Computed values

According to SevenNet-l3i5 (machine-learned potential), ZnZrGe2 (space group #129) has an elastic constant C44 of 30.66 GPa, a ν_VRH of 0.352, a polycrystalline P-wave velocity of 4.708 km s⁻¹, a transverse elastic wave velocity in the polycrystal of 2.249 km s⁻¹ and an elastic-constant Debye temperature TD of 289.6 K.

At the PET-OMAD-S (machine-learned potential) level, ordered Sc0.625Al0.375N (space group #47) shows a formation energy per atom of -1.7 eV/atom.

According to MACE-MPA-0 (machine-learned potential), Hf5Se (space group #12) (in the Hf5Te lattice) (remark: doubtful: it relaxed to a cell whose proportions differ from the given one's by over 8%; without LO-TO splitting) has a highest Γ-point phonon frequency of 110 cm⁻¹.

At the r2SCAN meta-GGA level, AuKCs3I2Cl (space group #6) shows a crystal density of 3.938 g/cc, an average nearest-neighbor distance of 3.522 Å, an a of 8.943 Å, a length of lattice vector b of 5.145 Å, a c-axis lattice parameter of 8.967 Å and an interaxial angle β in the conventional cell of 109.2 °.

At the PET-MAD-S 1.6 (machine-learned potential) level, Si3Ge2Sn (space group #119) (uniaxial strain ∥ [001]: -3.6%) shows a lowest Γ-point phonon frequency excluding acoustic modes (imaginary reported as negative) of 68.41 cm⁻¹, an orientation-averaged phonon thermal conductivity at 300 K of 26.59 W/(m K), a κ_lat ⊥ c at 300 K of 32.27 W/(m K) and an average lattice thermal conductivity of the isotopically pure crystal at 300 K of 29.37 W/(m K).

According to DFT (PBEsol), WInLu5O12 (space group #1) has a lowest Γ-point phonon frequency excluding acoustic modes (imaginary reported as negative) of 73.43 cm⁻¹, a mean clamped-ion dielectric constant of 4.877 and a mean long-wavelength refractive index of 2.208.

At the optB86b-vdW level, RuTiHf2N4 (space group #10) (remark: doubtful: it includes the strain energy of another functional's geometry) shows a formation energy per atom of -1.3 eV/atom.

According to DFT (PBEsol), ordered In0.5Ga0.25Al0.25Sb0.75As0.25 (space group #1) (+1% (001) biaxial strain) (remark: doubtful: the gap is so narrow that the bands may be crossed or inverted) has a calculated band gap of 0.0 eV.

At the r2SCAN meta-GGA level, Mg2GeO4 (space group Fd-3m) shows a highest Gamma-point phonon wavenumber of the calculated cell of 771.4 cm⁻¹.

At the HSE06 hybrid DFT level, Ir3In (space group Pm-3m) shows a density of electronic states g(E) within roughly 0.2 eV on either side of the Fermi level of 0.654 states/eV per atom, a G_VRH of 90.05 GPa, a Hill Young's modulus EH of 243.9 GPa, an elastic constant C11 of 339.1 GPa, an elastic constant C12 of 249.3 GPa and an elastic constant C44 of 143.1 GPa.

At the DFT (PBEsol) level, CuPS3 (space group #136) (uniaxial [001] strain of +3.6%, laterally clamped) shows a calculated minimum vertical band gap of 1.237 eV. As measured, unstrained CuPS3 (P42/mnm) has a band gap of 2.2 eV (298 K, UV-vis diffuse reflectance).

According to DFT (PBEsol), CrCl3 (space group #167) (in the MoCl3 lattice) (remark: without LO-TO splitting) has a highest Γ-point phonon frequency of 312 cm⁻¹.